r²SCAN gives C substituting for N (site 1 of 7) in Ta3Nb4N7 in Amm2 (14.3% C) a unit cell dimension a of 2.875 Å, a lattice parameter b of 2.960 Å, a lattice parameter c of 35.90 Å, an average of the 6 shortest interatomic distances from the doping site of 2.236 Å and a per-atom volume change ΔV/V_0 of 0.771 %.
r²SCAN predicts that an antimony dopant on a selenium site (site 1 of 4) in trigonal Cd₃Zn₅S₄Se₄ in P3m1, No. 156 (1 out of 12) has a unit cell dimension a of 4.019 Å, a lattice parameter c of 26.84 Å, an average of the 4 shortest interatomic distances from the doping site of 2.569 Å and a per-atom volume change ΔV/V_0 of 0.986 %.
GGA-PBEsol gives a germanium dopant on a tin site (site 1 of 2) in monoclinic BaSrSn₂Se₄ in P2/m, No. 10 (1 out of 8) a unit cell dimension a of 7.620 Å, a lattice parameter b of 4.385 Å, a lattice parameter c of 7.555 Å, an average of the 6 shortest interatomic distances from the doping site of 3.083 Å and a per-atom volume change ΔV/V_0 of 0.147 %.
r²SCAN gives zirconium at a substitutional site (12-fold site) in beta-tungsten (1 out of 32) a unit cell dimension a of 5.070 Å, an average of the 12 shortest interatomic distances from the doping site of 2.882 Å and a per-atom volume change ΔV/V_0 of 0.949 %.
r2SCAN+D3(BJ) gives an arsenic dopant on a selenium site (next to 1 Mo and 2 Nb) in monoclinic NbMo₃S₆Se₂ in Pm, No. 6 (1 out of 4) a unit cell dimension a of 5.625 Å, a lattice parameter b of 3.218 Å, a lattice parameter c of 12.44 Å, an average of the 3 shortest interatomic distances from the doping site of 2.608 Å and a per-atom volume change ΔV/V_0 of -0.359 %.
r2SCAN+D3(BJ) gives Ti₂CF₂ MXene a unit cell dimension a of 3.034 Å, a lattice parameter c of 6.924 Å, a density ρ of 4.384 g cm⁻³, an average distance from each atom to its closest neighbor of 2.107 Å and a mean interlayer distance of 6.924 Å.
r²SCAN predicts that monoclinic HfSn₃O₈ in P2, No. 3 has a unit cell dimension a of 4.800 Å, a lattice parameter b of 5.733 Å and a lattice parameter c of 5.224 Å.
r2SCAN+D3(BJ) predicts that monoclinic WMo₄S₄Se₆ in Cm, No. 8 has a unit cell dimension a of 24.27 Å, a lattice parameter b of 3.249 Å, a lattice parameter c of 7.437 Å, a density ρ of 6.626 g cm⁻³, an average distance from each atom to its closest neighbor of 2.449 Å and a β angle of the conventional unit cell of 91.61 deg.
r²SCAN gives P substituting for Ge (site 6 of 8) in Sn5Ge8Si in Imm2 (1 in 16) a unit cell dimension a of 4.266 Å, a lattice parameter b of 4.210 Å, a lattice parameter c of 41.69 Å, an average of the 4 shortest interatomic distances from the doping site of 2.531 Å and a per-atom volume change ΔV/V_0 of -0.195 %.
r²SCAN predicts that an iron dopant on a ruthenium site (site 3 of 6) in tetragonal Ru₆NiCu₂Al₅ in P4mm, No. 99 (16.7% Fe substitution) has a unit cell dimension a of 3.008 Å and a lattice parameter c of 19.93 Å.
r²SCAN gives a germanium dopant on a phosphorus site (site 2 of 5) in trigonal In₅AlP₅Sb in P3m1, No. 156 (1 out of 15) a unit cell dimension a of 4.192 Å, a lattice parameter c of 20.77 Å, an average of the 4 shortest interatomic distances from the doping site of 2.544 Å and a per-atom volume change ΔV/V_0 of 0.199 %.
HSE06 gives a platinum dopant on a scandium site in wolframite-type scandium tantalate (1 out of 4) a unit cell dimension a of 4.789 Å, a lattice parameter b of 5.722 Å, a lattice parameter c of 5.100 Å, an average of the 6 shortest interatomic distances from the doping site of 2.109 Å and a per-atom volume change ΔV/V_0 of 0.188 %.
As measured, Ru7B3 (P63mc) has a = 7.467, c = 4.713 Å (hexagonal Ru7B3, X-ray diffraction). r²SCAN gives hexagonal Ru₇B₃ in P6₃mc, No. 186 a unit cell dimension a of 7.459 Å and a lattice parameter c of 4.705 Å.
r²SCAN predicts that an aluminum dopant on a magnesium site in orthorhombic MgCdSeTe in I2₁2₁2₁, No. 24 (10% Al substitution) has a unit cell dimension a of 6.283 Å, a lattice parameter b of 6.287 Å, a lattice parameter c of 12.52 Å, an average of the 4 shortest interatomic distances from the doping site of 2.551 Å and a per-atom volume change ΔV/V_0 of 0.166 %.
r²SCAN gives C substituting for N in Ti2N in P-3m1 (1 in 9) a unit cell dimension a of 2.998 Å, a lattice parameter c of 4.791 Å, an average of the 6 shortest interatomic distances from the doping site of 2.107 Å and a per-atom volume change ΔV/V_0 of 0.738 %.
r²SCAN predicts that tetragonal Ru₂CuAl₃ in P4/nmm, No. 129 has a unit cell dimension a of 4.239 Å and a lattice parameter c of 8.760 Å.